DFT results

When Sr23HgSi8O40 [Pmm2] is calculated with r2SCAN meta-GGA, the volume is 14.2 Å3/atom. We ran DFT (PBEsol) on PrNiAs2 [P4/nmm, No. 129] and found that its volume is 19.2 Å3/atom. When HPC-Bi2O3 is calculated with r2SCAN meta-GGA, the volume is 15.2 Å3/atom. Experiment gives Bi2O3 (P-421c) a volume of 16.88 Å³/atom (diffraction). We ran r2SCAN meta-GGA on Nb2Re [P-3m1] and found that its volume is 16.6 Å3/atom. When Gd15MoO24 [R-3, No. 148] is calculated with HSE06 hybrid DFT, the volume is 15.5 Å3/atom. We ran HSEsol on GdGa15As16 [I-43m, No. 217] and found that its volume is 23.0 Å3/atom. We ran r2SCAN meta-GGA on Ti3In2N [R3m, No. 160] and found that its volume is 16.5 Å3/atom. We ran r2SCAN meta-GGA on CoTi2Te4 [P2/c, No. 13] and found that its volume is 23.8 Å3/atom. We ran HSE06 hybrid DFT on MgZnSnIrSbO8 [P21, No. 4] and found that its volume is 11.9 Å3/atom. When AuAlF8 [Pccn] is calculated with r2SCAN+rVV10, the volume is 12.7 Å3/atom. When NH4InSeS [C2] is calculated with r2SCAN+rVV10, the volume is 15.6 Å3/atom. We ran r2SCAN+D4 on GeSe2 [P21/c, No. 14] and found that its volume is 28.0 Å3/atom. When Pb7GdTh8Cl48 [P-3, No. 147] is calculated with r2SCAN+rVV10, the volume is 31.0 Å3/atom. We ran r2SCAN meta-GGA on Si4O7Te [Cmc21, No. 36] and found that its volume is 23.0 Å3/atom. When Zn2Ti5N4 [R-3m, No. 166] (NSP calculation) is calculated with r2SCAN meta-GGA, the volume is 11.3 Å3/atom. We ran r2SCAN+rVV10 on RuSbS [Pbca] and found that its volume is 18.1 Å3/atom. We ran r2SCAN meta-GGA on Na2CeHgF8 [P4/nmm, No. 129] and found that its volume is 13.7 Å3/atom. When Ti3Hg4B4 [P-3m1, No. 164] is calculated with r2SCAN meta-GGA, the volume is 14.1 Å3/atom. When NdZnAsO [R-3m] is calculated with r2SCAN meta-GGA, the volume is 19.0 Å3/atom. We ran r2SCAN meta-GGA on Hf4GaBi2N2 [P63/mmc, No. 194] and found that its volume is 18.8 Å3/atom. We ran r2SCAN meta-GGA on NiRh2 [P63/mmc, No. 194] and found that its volume is 13.0 Å3/atom. When Sr5In3 [I4/mcm, No. 140] is calculated with r2SCAN meta-GGA, the volume is 39.8 Å3/atom. Measurements on it find a volume of 39.25 Å³/atom (diffraction). We ran r2SCAN meta-GGA on Ti2Sn2Nb2N3 [P-3m1, No. 164] and found that its volume is 14.9 Å3/atom. We ran r2SCAN meta-GGA on Zn3Al3O8 [R-3m, No. 166] and found that its volume is 9.7 Å3/atom.